Al<sub>2</sub>Ga<sub>3</sub>N<sub>4</sub>P [Cm, No. 8], Ge at the Ga position (Ge<sub>Ga</sub>) (next to 4 N), 1 in 9; DFT (PBEsol); substitution energy: 2.00 eV
V4Rh [C2/m], (001) surface, 7.9 Å film; r2SCAN meta-GGA; DOS near E<sub>F</sub> (about ±0.2 eV): 1.046 states/eV per atom
ordered IrIn<sub>0.5</sub>Ga<sub>0.5</sub> [P4/mmm, No. 123], (110) facet, 12.6 Å film; r2SCAN+SOC; work function φ: 4.85 eV
Fe<sub>4</sub>Rh<sub>5</sub>Zn [P4/mmm, No. 123], (110) facet, 4.2 Å film; HSE06 hybrid DFT; work function φ: 4.52 eV
Br<sub>6</sub>SrTh [Pmma, No. 51], nanosheet, 2 layers; HSE06+D3(BJ); computed VBM–CBM gap: 3.79 eV
Bi<sub>2</sub>Sb<sub>4</sub>Se<sub>4</sub>Te<sub>5</sub> [Cm, No. 8]; PBEsol+D3(BJ) (remark: doubtful: it includes the strain energy of another functional's geometry); formation energy from the elements: -0.18 eV per atom
Mg8Au3Bi2 [Cmmm], neutral Mg vacancy (11-fold site), 26-atom cell; r2SCAN meta-GGA; mean outward NN displacement Δr around the defect: -0.047 Å; largest atomic shift in the host crystal: 0.177 Å
Ga<sub>2</sub>InSe<sub>2</sub>Te [Cm, No. 8], nanosheet, 1 layer; r2SCAN+D3(BJ); effective mass of electrons: 0.18 m0
Ag<sub>2</sub>In<sub>2</sub>Sn [P4/mbm, No. 127], (100) facet, 12.3 Å film; HSE06 hybrid DFT; computed VBM–CBM gap: 0.00 eV
NbNiPZr [P2<sub>1</sub>/m, No. 11], (010) facet, 8.9 Å film; r2SCAN meta-GGA; work function φ: 3.78 eV
PtS<sub>6</sub>Ta<sub>2</sub> [C2/m, No. 12], nanosheet, 2 layers; r2SCAN+D3(BJ); average nearest-neighbour interatomic distance: 2.398 Å; vertical distance between the top and bottom atoms: 9.492 Å; mean layer spacing: 5.878 Å
Ba2HfNbO6 [Fm-3m]; MACE-MPA-0 (machine-learned potential); formation energy from the elements: -3.19 eV per atom
Al<sub>4</sub>Ga<sub>3</sub>P<sub>7</sub> [Imm2, No. 44], In at the Al position (In<sub>Al</sub>) (site 1 of 2), 1 in 8; r2SCAN meta-GGA; computed largest E<sub>g</sub> near the Fermi energy: 1.880 eV; computed highest occupied to lowest unoccupied eigenvalue gap: 1.880 eV
PRuS [P2<sub>1</sub>/c, No. 14], (100) facet, 10.7 Å film; r2SCAN meta-GGA; surface energy: 1.29 J/m^2
U2Fe2Sn [P4/mbm], (100) surface, 7.2 Å film; DFT-LDA (remark: doubtful); work function φ: 3.46 eV
K<sub>2</sub>MoO<sub>2</sub>S<sub>2</sub> [C2/c, No. 15], neutral Mo interstitial (Mo<sub>i</sub>), 28-atom cell; AM05; computed largest E<sub>g</sub> near the Fermi energy: 0.565 eV; computed highest occupied to lowest unoccupied eigenvalue gap: 0.565 eV
C<sub>5</sub>Mo<sub>2</sub>Ta<sub>4</sub> [C2, No. 5]; DFT (PBEsol); volume per atom: 11.6 Å³ per atom
La2FeZnC [P4/mmm], Ni substituting for Zn, 1 in 6; HSE06 hybrid DFT (remark: doubtful); net μ<sub>spin</sub> per cell: 12.16 Bohr magnetons
Ge<sub>7</sub>Si<sub>5</sub> [Pm, No. 6], neutral vacant Ge site (Va<sub>Ge</sub>) (site 6 of 7), 24-atom cell, Si-rich; DFT-LDA (remark: doubtful: it includes the strain energy of another functional's geometry); defect formation energy: 3.57 eV
La2YIn3Te6 [C2/m], (010) surface, 20.0 Å film; DFT-LDA; EA: 3.50 eV
PtV [P4/mmm, No. 123]; DFT (PBEsol); volume per atom: 13.8 Å³ per atom; vs lab value: volume = 14.08 Å³/atom (diffraction)
Al<sub>4</sub>NiSi<sub>2</sub>Y<sub>2</sub> [I4/mmm, No. 139], (001) facet, 9.5 Å film; vdW-DF2; DOS near E<sub>F</sub> (about ±0.2 eV): 0.745 states/eV per atom
Fe<sub>2</sub>Pt<sub>9</sub>Zn [P4/mmm, No. 123]; r2SCAN+rVV10; DOS near E<sub>F</sub> (about ±0.4 eV): 0.679 states/eV per atom; spin polarization near the Fermi level: -3.14 %; largest single-site spin moment (m<sub>max</sub>): 3.588 Bohr magnetons
LaPo [Fm-3m, No. 225], neutral Po interstitial (Po<sub>i</sub>), 32-atom cell; r2SCAN meta-GGA; largest atomic shift in the host crystal: 0.495 Å
NTi<sub>2</sub>Zn MAX phase, As at the N position (As<sub>N</sub>), 1 in 8; DFT (PBEsol); DOS near E<sub>F</sub> (about ±0.4 eV): 0.583 states/eV per atom
NbNiP<sub>2</sub> [P6<sub>3</sub>/mmc, No. 194], (11-20) facet, 8.4 Å film; vdW-DF2; work function φ: 4.84 eV
CrCuO<sub>4</sub> [C2/c, No. 15], neutral vacant O site (Va<sub>O</sub>) (site 2 of 2), 36-atom cell; r2SCAN meta-GGA; DOS near E<sub>F</sub> (about ±0.4 eV): 0.190 states/eV per atom; spin polarization near the Fermi level: -30.39 %; net μ<sub>spin</sub> per cell: 3.894 Bohr magnetons; largest single-site spin moment (m<sub>max</sub>): 0.555 Bohr magnetons
Cd<sub>2</sub>Hg<sub>5</sub>Te<sub>7</sub> [I-4m2, No. 119], neutral vacant Cd site (Va<sub>Cd</sub>), 28-atom cell; DFT-LDA (remark: doubtful: the moment doesn't fit the electron count, so bands are partly filled on this k-mesh); net μ<sub>spin</sub> per cell: 0.575 Bohr magnetons; largest single-site spin moment (m<sub>max</sub>): 0.114 Bohr magnetons
CGaTa<sub>2</sub> MAX phase [P6<sub>3</sub>/mmc, No. 194], O at the C position (O<sub>C</sub>), 1 in 8; DFT (PBEsol); substitution energy: -0.42 eV
KNaTeBr6 [P312], neutral Ar interstitial, 27-atom cell, from the pure elements; MACE-MPA-0 (machine-learned potential) (remark: doubtful); defect formation energy: 0.36 eV
ordered Zr<sub>0.5</sub>Ti<sub>0.5</sub>Te<sub>2</sub> [P2/m, No. 10], neutral vacant Te site (Va<sub>Te</sub>) (next to 2 Ti and 1 Zr), 24-atom cell, from the pure elements; r2SCAN+D3(BJ); defect formation energy: 2.18 eV
Mo<sub>3</sub>Ru [Pm-3n, No. 223], Ag at the Ru position (Ag<sub>Ru</sub>), 1 in 8; DFT (PBEsol); DOS near E<sub>F</sub> (about ±0.4 eV): 1.050 states/eV per atom